Computed values

formula & space group & functional & volume [Å³ per atom] & experiment \\
\hline
wolframite-type scandium tantalate & - & DFT-PBE & 12 & - \\
V2AlO4 & Fd-3m & DFT (LDA) & 9 & volume 9.82 Å³/atom (diffraction) \\